First-principles data

We ran DFT-r2SCAN on the Ti₄AlGe₇(114) surface (I4̄m2) and found that its E_surf is 1.32 J/m².
We ran r2SCAN+rVV10 on a neutral Se vacancy in Sb4Te2Se (R-3m) (Se-rich) and found that its defect formation enthalpy ΔHf is 1.98 eV.
We ran DFT-r2SCAN on La₃Ni₂Cu₃ (Cmcm) and found that its bulk modulus B0 is 67 GPa.
When Tb2CrSbO7 (Imma) is calculated with r2SCAN+U, the E_form is -2.98 eV/atom.
When the Heusler Cu₂HfAl(110) surface (Fm3̄m) (slab: large) is calculated with DFT-r2SCAN, the CO adsorption energy using the regularized-restored SCAN (r²SCAN) functional is -2.539 eV.
We ran DFT-HSE06 on CaZnOS (P6₃mc) and found that its calculated minimum direct band gap is 4.11 eV. In experiments on CaZnOS (P63mc), the optical gap is 4.5 eV (the peak of the host exciton's band, not its onset, at 10 K, by luminescence excitation spectroscopy, on a powder).
We ran GW (G₀W₀@r2SCAN) on Sc₂TiO₅ (Cmc2₁) and found that its calculated band-gap energy is 5.53 eV.
When a neutral vacancy on the O sublattice in CaMgSi₂O₆ diopside (μ_O at the O-rich limit) is calculated with DFT-r2SCAN, the defect formation enthalpy ΔHf is 6.01 eV.
When interstitial Si in Cu2CdSnSe2S2 (C2) is calculated with the study of a defect (r2SCAN, against HSE06's band edges), the ΔHf of the defect at EF = E_VBM + Eg/2 in its most favorable growth limit is 3.38 eV and the formation energy of the interstitial with the Fermi level at midgap, referenced to the pure element is 2.28 eV.
When the ZrTaN(110) surface (P4/nmm) is calculated with DFT-PBEsol, the work function φ is 3.85 eV.
When orthorhombic polyethylene (CH₂) is calculated with r2SCAN+rVV10, the E_form is -0.18 eV/atom.
We ran DFT-r2SCAN on MnCr₂O₄ (Fd3̄m) and found that its energy of the FM state above the lowest magnetic order (collinear or noncollinear) is 48 meV per magnetic atom.
We ran HSEsol on foordite (SnNb₂O₆) and found that its E_form is -2.50 eV/atom.
We ran RPBE on the (001) surface of Cu2MnSnTe4 (I-42m) and found that its RPBE adsorption energy of C is 4.20 eV.
When the Cu₂CdGeSe₃S(221) surface (Cm) is calculated with DFT-r2SCAN, the semilocal IP is 5.20 eV and the semilocal electron affinity χ = E_vac − EC is 4.87 eV.
When Ac₂S₃ (Pnma) is calculated with DFT-r2SCAN, the net spin moment is 0.00 μ_B/atom.